Calculations on PbIF (Pnma) with r2SCAN+rVV10 yield a magnetization M of 0.00 μ_B/atom.
With r2SCAN meta-GGA, we obtain for BaPtBi (No. 187) a density of 9.55 g/cm^3, an energy relative to the most stable decomposition products of -10 meV atom⁻¹, a cohesive energy per atom of 4.22 eV atom⁻¹ and an electronic DOS g(EF) of 0.67 per eV per atom.
With r2SCAN meta-GGA, we obtain for BaMg₂P₂ (No. 164) a formation enthalpy of -1.13 eV atom⁻¹.
Calculations on HfAs₂Se₂ (No. 164) with r2SCAN+D4 yield a calculated band-gap energy of 0.00 eV.
With GGA-PBEsol, we obtain for Ti₂InB (No. 194) a bulk resistivity at room temperature of 21.9 micro-ohm cm.
Calculations on TlAgS (No. 62) with HSE06+D3 yield a calculated band-gap energy of 1.23 eV.
With r2SCAN with spin-orbit coupling, we obtain for SbSCl (Pm) a bandgap computed using r2SCAN with SOC of 2.07 eV.
Calculations on InTe (No. 12) with r2SCAN+rVV10 yield a layer exfoliation energy of 17.7 meV/Å^2.
With GGA-PBEsol, we obtain for Ra₅Cu₂As₂F₆ (No. 166) a calculated smallest valence-to-conduction band separation at the same k-point of 0.42 eV.
With GGA-PBEsol, we obtain for NaCu₂P₂ (No. 139) a phonon-limited resistivity along the most conductive direction at 300 K of 8.28 micro-ohm cm, a ratio of the resistivity along the least conductive direction to that along the most conductive of 1.39, a phonon-limited electrical resistivity at 77 K from the Ziman formula of 1.40 micro-ohm cm, a phonon-limited temperature coefficient of resistivity α (300 K) of 0.38 % per K, a Drude relaxation time at 300 K of 22.3 fs and a PBEsol plasma energy of 4.65 eV.
Calculations on AcSiBr (No. 164) (wavelength: 633, thickness: 10) with PBE, from the optical spectrum yield a plasma frequency ωp of the free electrons of 3.42 eV.
Calculations on TbSc₄S₅ (No. 87) with the free ion's multiplets yield a free-ion μ_eff of the f ion at 300 K of 9.7 Bohr magnetons.
With GGA-PBEsol, we obtain for CrB-type HfAl a square-wire resistivity ρ (w = 8 nm, T = 300 K) of 21.3 micro-ohm cm.
Calculations on Ra₃Mg₂Hg (No. 164) with GGA-PBEsol yield a density of 6.35 g/cm^3 and an electronic DOS g(EF) of 0.66 per eV per atom.
With r2SCAN+rVV10, we obtain for SrZn₂P₂ (No. 164) a total (electronic + ionic) dielectric constant of 16.6.
Calculations on RbLiWO₄ (No. 7) with r2SCAN meta-GGA yield an atomic volume of 19.0 A^3/atom.
With GGA-PBEsol, we obtain for CsCl-type FeSi a magnetization M of 0.00 μ_B/atom. When FeSi (phase not stated) is measured, the saturation moment per atom is 0.1 μB (5 K, disordered alloy, per Fe atom, magnetisation measurements).
Calculations on AlPaTiO6 (P312) with HSE06 hybrid DFT yield a calculated band-gap energy of 4.45 eV.
Calculations on Li2O2 (P-62m) with r2SCAN meta-GGA yield an atomic volume of 8.0 A^3/atom. When Li2O2 (P63/mmc) is measured, the volume is 8.47 Å³/atom (diffraction).
Calculations on Ca₂RhH₆ (No. 225) with r2SCAN meta-GGA yield an electrical resistivity due to phonon scattering at 300 K in the direction of highest conductivity, calculated with r²SCAN of 16.23 micro-ohm cm, a ρ_max/ρ_min over crystal directions in r2SCAN of 1, a phonon-limited resistivity at 77 K from the Ziman formula (r2SCAN) of 1.39 micro-ohm cm, a phonon-limited temperature coefficient of resistivity α (300 K) of 0.555 % per K, a Drude relaxation time at 300 K (r2SCAN) of 34.1 fs and a plasma energy ħω_p (r2SCAN) of 2.97 eV.
With r2SCAN+rVV10, we obtain for WOBr3 (C2/m) a density of 5.62 g/cm^3 and a cohesive energy per atom of 4.21 eV atom⁻¹. When WOBr3 (phase not stated) is measured, the density is 5.87 g/cm³.
With r2SCAN+rVV10 with independent particles and HSE06's gap, at long wavelengths, we obtain for SnWO₄ (No. 15) an IPA birefringence Δn(0) in the static limit of 0.172 and a static refractive index in the independent-particle approximation of 2.34.
With r2SCAN with independent particles and HSE06's gap, where absorption reaches 1 per μm, we obtain for Sc₂(CN₂)₃ (No. 193) (gap: HSE06, wavelength: 589, thickness: 500) (remark: by direct transitions alone, 0.19 eV above the indirect gap) a threshold energy hν for an absorption coefficient of 1 per micron of 4.04 eV.
Calculations on MgPd₄In₂Si (No. 123) with r2SCAN meta-GGA yield an atomic volume of 15.9 A^3/atom.